Calculated properties

With GFN1-xTB (tight binding), we obtain for AlB<sub>3</sub>N<sub>3</sub>As in Imm2, orthorhombic (remark: doubtful: it relaxed to a cell whose proportions differ from the given one's by over 8%) an electron effective mass of 0.82 m_e.
Calculations on Ba2CuTeO6 in I4/m (fixed Sr2CuTeO6 cell) with PBE yield a largest spin moment on one atom of 0.750 μB.
Calculations on the rubidium sulfide Rb<sub>2</sub>S<sub>3</sub> in Cmc2<sub>1</sub>, orthorhombic with r²SCAN yield an electron effective mass of 0.64 m_e.
With PBE, we obtain for Cu2NBr in P3m1 a density of 5.500 g/cm³, a mean distance to the nearest neighbour of 2.055 Å, a lattice constant a of 3.361 Å, a lattice constant c of 6.819 Å and a mean distance from the Cu site to its first shell of neighbours of 1.932 Å.
With r²SCAN, we obtain for the mercury zinc sulfide HgZn<sub>5</sub>S<sub>6</sub> in Pm, monoclinic (at the lattice parameters of HgZn<sub>5</sub>Se<sub>6</sub>) a hole mass (harmonic mean over directions) of 0.399 m_e.
With PET-OMAD-S (machine-learned potential), we obtain for CdCu<sub>3</sub>S<sub>2</sub>Se<sub>2</sub> in P3m1, trigonal a bulk modulus of 72 GPa.
Calculations on Sr2ZrRuO6 in P4/mmm with r²SCAN (remark: doubtful: it includes the strain energy of another functional's geometry) yield a formation energy of -2.8 eV/atom.
With optB88-vdW, we obtain for ordered In<sub>0.5</sub>Al<sub>0.5</sub> in R-3m, rhombohedral (remark: doubtful) a mean Fermi velocity of 13.55 10⁵ m/s.
Calculations on AgLiTaNbO<sub>6</sub> in R3, rhombohedral with r²SCAN (remark: doubtful: it includes the strain energy of another functional's geometry) yield a formation energy of -2.5 eV/atom.
With PBE+U, we obtain for NiSb2O4 in P42/mbc a lattice constant a of 8.499 Å and a lattice constant c of 6.058 Å. Experiment gives it a = 8.35, c = 5.91 Å (Pb3O4 type).
With SevenNet-l3i5 (machine-learned potential), we obtain for CaF2-type NiSi<sub>2</sub> a volume of 13 Å³/atom. Experimentally, it has a volume of 13.17 Å³/atom (diffraction).
With PBE+U, we obtain for the barium gadolinium indium selenide Ba<sub>2</sub>GdInSe<sub>5</sub> in Cmc2<sub>1</sub>, orthorhombic a volume of 31 Å³/atom. When Ba2GdInSe5 (Cmc21) is measured, the volume is 29.57 Å³/atom (153 K, diffraction).
With r²SCAN, we obtain for B1 InN a bulk modulus of 186 GPa. In the lab, it shows a bulk modulus of 163 GPa (rock-salt, high-pressure phase, zero-pressure value, energy-dispersive XRD).
Calculations on intermetallic CoRu in P6<sub>3</sub>/mmc, hexagonal with PBEsol yield a lowest optical phonon at the zone centre (negative if imaginary) of 119.8 cm⁻¹.
With PBEsol, we obtain for LiSbTe2 in R-3m a calculated band gap of 0.7 eV.
Calculations on the lanthanum indium telluride LaInTe<sub>3</sub> in P3m1, trigonal with GW (G0W0@PBE) yield a calculated band gap of 1.0 eV.
Calculations on the thallium vanadium oxide Tl<sub>2</sub>VO<sub>3</sub> in Pnma, orthorhombic with r²SCAN yield a magnetic moment of 0.2 μB/atom.
With PBE+D3, we obtain for In2SbBr in P-6m2 (remark: doubtful: it includes the strain energy of another functional's geometry) a formation energy of -0.2 eV/atom.
With PBEsol, we obtain for MgSiN<sub>2</sub> in R-3m, rhombohedral an energy relative to the Pna21 structure of 212.7 meV/atom.
With PBE, we obtain for the copper cobalt gallium oxide CuCo<sub>2</sub>GaO<sub>4</sub> in C2/m, monoclinic (ε<sub>biax</sub> = +2.4% in the (100) plane, all other strains zero) a density of states within about 0.2 eV of the Fermi level of 0.254 states/eV per atom.
With rigid-ion Morse (force field), we obtain for ordered Sn<sub>0.5</sub>Si<sub>0.5</sub>O<sub>2</sub> in P2<sub>1</sub>/c, monoclinic (uniaxial [100] strain of +2%) an energy relative to the unstrained cell of 4.063 meV/atom and a uniaxial stress, positive in tension of 6.395 GPa.
Calculations on KCaCO<sub>3</sub>F in P-6m2, hexagonal (ε<sub>biax</sub> = +2% in the (0001) plane, all other strains zero) with PBE (remark: doubtful) yield a hole mass (harmonic mean over directions) of 1.723 m_e.
With PBE, we obtain for wolframite-type ScTaO<sub>4</sub> (uniaxial [001] strain of -1.5%) (remark: doubtful) a hole mass (harmonic mean over directions) of 3.164 m_e.
Calculations on a two-dimensional crystal of Si<sub>3</sub>H with HSE06 yield an electron affinity of 3.5 eV.
Calculations on the indium gold gallium phosphide In<sub>2</sub>AuGaP<sub>4</sub> in Pmm2, orthorhombic with PBEsol yield a longest distance from Ga to its first shell of neighbours of 2.391 Å.
Calculations on intermetallic LaNbCoAu in Amm2, orthorhombic with PBEsol yield a density of 9.993 g/cm³, a mean distance to the nearest neighbour of 2.635 Å, a lattice constant a of 3.628 Å, a lattice constant b of 3.341 Å, a lattice constant c of 13.37 Å and a mean distance from the Nb site to its 7 nearest neighbours of 2.694 Å.
Calculations on the mercury tin selenide HgSnSe<sub>2</sub> in R-3m, rhombohedral with PET-OMat-S (machine-learned potential) yield a volume of 26 Å³/atom.
Calculations on MgZn7Te8 in Pm with PBE yield an electron effective mass of 0.10 m_e.
With PBE+U, we obtain for the copper chloride CuCl in F-43m, cubic (at the lattice parameters of CuBr) an electron effective mass of 0.33 m_e. As measured, unstrained CuCl (cubic (Td), F-43m) has an electron mass of 0.4 m_e (single crystal).
Calculations on Pb3SnTi2O9 in P4mm with LDA+U yield an electron effective mass of 0.81 m_e.
With PBEsol, we obtain for Ru3Sb in Pmmn a lowest optical phonon at the zone centre (negative if imaginary) of 87.47 cm⁻¹.
With PBEsol, we obtain for the indium gallium aluminum antimonide InGa<sub>2</sub>Al<sub>3</sub>Sb<sub>6</sub> in Pm, monoclinic a volume of 30 Å³/atom.